When AlPGeS (space group #156) is calculated with rSCAN (remark: doubtful: it includes the strain energy of another functional's geometry), the formation energy is -0.56 eV atom⁻¹.
We ran HSE06 on Nb6BaO16 (space group #38) and found that its calculated bandgap energy is 3.11 eV.
Experiment gives SiC (P63mc) a longitudinal speed of sound of 12.03 km/s (ceramic, pressureless sintered Regular Hexoloy, residual porosity, density 3.152 g/cm3, ultrasonic). Experiment gives SiC (alpha, P63mc) a Knoop hardness of 2480 kgf/mm² (abrasive grade, about 98% SiC). Experiment gives SiC (phase not stated) a transverse speed of sound of 7.8 km/s (ceramic, armour-grade tile, density 3.154 g/cm3, ultrasonic). Experiment gives SiC (α, P63mc) a Poisson's ratio of 0.19 (ceramic). When SiC (space group I-4) is calculated with r²SCAN, the elastic constant C33 is 395.4 GPa, the elastic constant C44 is 198.9 GPa, the Poisson's ratio (Hill) is 0.175, the Vickers hardness (empirical model) is 24.84 GPa, the longitudinal wave speed cL in a polycrystal is 11.62 km/s and the polycrystalline shear wave velocity is 7.298 km/s.
When GaZnBa2 (space group #44) is calculated with HSE06, the formation energy is -0.24 eV atom⁻¹.
When Sn4AlAg3La2 (space group #115) is calculated with HSE06 (remark: doubtful: it includes the strain energy of another functional's geometry), the formation energy is -0.46 eV atom⁻¹.
When AuMn3N (space group #115) ((110)-plane biaxial strain: -1.5%) is calculated with PBEsol+DMFT, the largest long-lived d-shell local moment in the paramagnetic state is 3.553 μB and the max. d-shell μ_inst is 3.717 μB.
In the lab, unstrained TaSe2 (4Hb, P63/mmc) shows a = 3.46, c = 25.188 Å. In the lab, unstrained TaSe2 (α) shows a density of 8.6 g/cm³. We ran r2SCAN+D3(BJ) on 4Hb-TaSe2 (space group P63/mmc) (+2.4% biaxial strain in the (10-10) plane) and found that its unit-cell parameter c is 25.82 Å, its crystallographic density Dx is 8.232 g/cm^3, its average nearest-neighbour interatomic distance is 2.588 Å, its shortest Se–neighbor distance in the first coordination shell is 2.586 Å, its distance from selenium to the furthest atom in its first coordination sphere is 2.614 Å and its strain perpendicular to the (10-10) plane is -0.795 %.
We ran r²SCAN on W2ScNaO8 (space group #164) and found that its mean atomic volume is 15.6 Å^3/atom.
We ran GGA-PBEsol on Hg2SnMg2S5 (space group #160) (P = 12 GPa) and found that its mean atomic volume is 17.6 Å^3/atom.
When Mo3Ti4 (space group #12) ((100)-plane biaxial strain: +3%) is calculated with GGA-PBEsol (remark: doubtful: the average over energy may be far from the value at the Fermi level itself, and can even change the other way), the average DOS within approximately ±0.2 eV of the Fermi level is 1.361 states/eV per atom.
When CdMg2S2Te (space group #36) ((001)-plane biaxial strain: +4.5%) is calculated with HSE06, the calculated minimum direct energy gap is 2.836 eV, the ΔE vs. the undeformed cell is 26.05 meV per atom and the direction-averaged in-plane stress σip (positive for tension) is 3.361 GPa.
When CeZnPb (space group P63/mmc) is calculated with SevenNet-l3i5 (machine-learned potential) (remark: without LO-TO splitting), the ω_max(Γ) is 149 1/cm.
When N2O (space group #62) (shear strain of +3.38% between the [001] and [100] directions) is calculated with GLLB-SC (remark: doubtful: the result may have an error that comes from the set-up or the analysis), the electron effective mass is 6.16 m0.
We ran TM on SnIn2MgN4 (space group #25) and found that its mean atomic volume is 14.1 Å^3/atom.
In experiments on LiO (P63/mmc), the volume is 8.37 Å³/atom (diffraction). We ran PET-MAD-S 1.6 (machine-learned potential) on Föppl-structure LiO and found that its mean atomic volume is 7.9 Å^3/atom.
When Cu6Ge (space group #166) is calculated with MACE-MPA-0 (machine-learned potential), the mean atomic volume is 12.6 Å^3/atom.